DFT results

crystal & space group & system & method & remark & result & lab value \\
\hline
delta-GaSe & P63mc & point defect Pb(Ga) (site 2 of 4), 1 in 24 & HSE06+D3(BJ) & doubtful & computed widest band gap in the vicinity of the Fermi level 0.385 eV; total magnetization of the cell 1 μ_B & GaSe (P63mc): band gap = 3.5 eV (film, 1 layer, 77 K, scanning tunnelling spectroscopy) \\
ZrNb2WN4 & P3m1 & (11-20) surface, 7.4 Å film & optPBE-vdW & doubtful: it includes the strain energy of another functional's geometry & surface formation energy 2.3 J/m² & - \\
La2Ni2O5 & P42/m & - & GGA-PBEsol & - & ΔH_f -2.3 eV/atom & - \\
Ba2PdAu3Ga4 & P-4m2 & point defect Vac(Ga)× (site 2 of 3), 30-atom cell & HSE & - & near-Fermi-level density of states (DOS, window half-width ≈ 0.4 eV) 0.472 states/eV per atom & - \\
Mg2SiO4 & Cmc21 & Pd substituting for Mg (4-fold site), 1 in 12 & r²SCAN & - & ΔE_sub 6.0 eV & - \\
TiTaZnC (11-20) surface & R3m & 9.2 Å film & HSE & - & work function φ 3.2 eV & - \\
Al2SiTe & I-42d & - & GGA-PBEsol & - & hole conductivity effective mass (directional harmonic mean) 0.243 m₀; G_VRH 29.09 GPa; modulus of elasticity (Hill average) 74.53 GPa; elastic stiffness constant C11 82.55 GPa; elastic stiffness constant C12 43.69 GPa; elastic stiffness constant C13 42.92 GPa & - \\
NaYSSe (11-20) surface & R3m & 4.0 Å film & HSE & - & computed lowest direct bandgap 3.813 eV & - \\
VPd2Zn (110) surface & P4/mmm & 7.7 Å film & LDA & doubtful: the result may owe much to the strain of another method's geometry & work function φ 4.7 eV & - \\
Sc3Ge4 & Cmcm & - & r2SCAN+D3(BJ)-ATM & - & near-Fermi-level density of states (DOS, window half-width ≈ 0.4 eV) 0.333 states/eV per atom & - \\
NiCN2 & Cmcm & point defect As(N), 1 in 16 & GGA-PBEsol & - & total magnetization of the cell 0.029 μ_B; maximum local spin moment 1.177 μ_B & - \\
Ir2ZnGa & Fm-3m & point defect Ir(Zn)×, 32-atom cell & GGA-PBEsol & - & near-Fermi-level density of states (DOS, window half-width ≈ 0.4 eV) 0.364 states/eV per atom & - \\
BaPtAuAs2 & Cmme & - & r2SCAN+SOC & - & near-Fermi-level density of states (DOS, window half-width ≈ 0.4 eV) 0.296 states/eV per atom & - \\
TiTaO4 & P21/c & point defect Ta(Ti)×, 36-atom cell & r2SCAN+D3(BJ) & - & near-Fermi-level density of states (DOS, window half-width ≈ 0.4 eV) 0.297 states/eV per atom; electron spin polarization in an energy window around E_F 50.33 %; total magnetization of the cell 6.815 μ_B; maximum local spin moment 0.766 μ_B & - \\
BaCaTi2O6 & Pmm2 & - & r²SCAN & - & effective mass of electrons 0.76 m₀ & - \\
HfPd14Ag & P4/mmm & - & r2SCAN+SOC & - & near-Fermi-level density of states (DOS, window half-width ≈ 0.4 eV) 1.039 states/eV per atom & - \\
PdGa4Al & I4/mcm & point defect Ga(Pd)×, 24-atom cell, from the pure elements & PET-OMAD-S (machine-learned potential) & - & defect formation enthalpy ΔH_f 2.4 eV & - \\
Pt2Au4GaSn5 & P1 & close pair & PET-OMat-S (machine-learned potential) & - & pair association energy (negative favors association) -0.057 eV & - \\
Ca2Rh4InGa3 & C222 & point defect Ba(Ca), 1 in 6 & r²SCAN & - & ΔE_sub 0.6 eV & - \\
Ta3Mo2Rh (010) surface & Cmmm & 6.7 Å film & vdW-DF-cx & doubtful: it includes the strain energy of another functional's geometry & surface formation energy 3.6 J/m² & - \\
Hf3ZnGa3 & C2/m & - & GGA-PBEsol & - & lowest optical-branch frequency at the BZ center (negative for an imaginary mode) 53.02 1/cm & - \\
KLaTi2O6 & C2/m & point defect S(O) (4-fold site), 1 in 18 & LDA & doubtful: it includes the strain energy of another functional's geometry & ΔE_sub 3.0 eV & - \\
CaAu2Si2 (100) surface & I4/mmm & 10.8 Å film & TM & - & work function φ 4.3 eV & - \\
Nb3Si2 & P4/mbm & - & r²SCAN & - & elastic stiffness constant C33 308.4 GPa; elastic stiffness constant C44 137.7 GPa; Hill-averaged Poisson ratio 0.258; aggregate compressional wave velocity V_P 7.165 km/s; transverse acoustic velocity v_T in polycrystalline form 4.093 km/s; θ_D from elastic constants 539.0 K & - \\